Calculated properties

Co2Al3 in P-3m1 was studied in optB88-vdW, where its mean atomic volume equals 13.6 Å3/atom.

Hf2Ir2BiSb in P-4m2 was studied in PBEsol, where its single-crystal elastic constant C33 equals 247.3 GPa, its single-crystal elastic constant C44 equals 68.37 GPa, its ν_VRH equals 0.316, its polycrystalline longitudinal elastic wave velocity vl equals 4.215 km/s, its transverse acoustic velocity vT in polycrystalline form equals 2.188 km/s and its θD from elastic constants equals 263.9 K.

Al6PAs2Sb3 in P3m1 was studied in PBEsol, where its E_f equals -0.25 eV/atom.

When Nb (Im-3m) is measured, the volume is 17.98 Å³/atom (diffraction). Within r2SCAN, omega-phase columbium is found to have a mean atomic volume of 18.4 Å3/atom.

Within HSE06, Ga3PAsSb in Cm is found to have a theoretical min. direct gap of 1.190 eV.

TaVFe4Ga2 in I4/mmm was studied in PBEsol, where its bulk elastic modulus equals 239 GPa.

Within PBEsol, Sr2MgCd3In2Sn2 in C2 is found to have an E_f of -0.38 eV/atom.

stannous selenide in Fmm2 (at a pressure of 4 GPa) was studied in rVV10 (remark: without LO-TO splitting), where its highest optical phonon frequency at Γ equals 160 1/cm.

Al3NPAs in P3m1 was studied in vdW-DF3-opt2, where its mean atomic volume equals 17.8 Å3/atom.

PN2F5 in P1 (at a pressure of 1.5 GPa) was studied in vdW-DF2, where its mean atomic volume equals 13.6 Å3/atom.

TiAg3 in P6_3/mmc was studied in PBEsol, where its density of electronic states g(E) within roughly 0.4 eV on either side of the Fermi level equals 0.997 states/eV per atom, its spin polarization near the Fermi level equals 17.89 % and its largest atomic spin magnetic moment equals 0.666 μ_B.

Within PET-MAD-S 1.6 (machine-learned potential), InSnSb2 in Cmmm (remark: without LO-TO splitting) is found to have a highest optical phonon frequency at Γ of 126 1/cm.

GaAl2N3 in P-3m1 (+1.2% shear, axes [0001] and [1-100]) was studied in PBEsol, where its energy difference ΔE with respect to the unstrained lattice equals 0.641 meV atom⁻¹ and its τ equals 1.951 GPa.

Measurements on SrZrO3 (Pnma) find a volume of 13.79 Å³/atom (diffraction). Within rigid-ion Morse (force field), strontium zirconium trioxide in R-3 is found to have a mean atomic volume of 15.4 Å3/atom.

Measurements on GaS (P63/mmc) find a smallest direct gap of 3.05 eV. Within HSE06+D3(BJ), 2H-gallium monosulfide is found to have a theoretical min. direct gap of 2.765 eV.

Within r2SCAN, Al5PAsSb3 in R3m is found to have a direction-averaged hole mass mh (harmonic mean) of 0.250 m_0.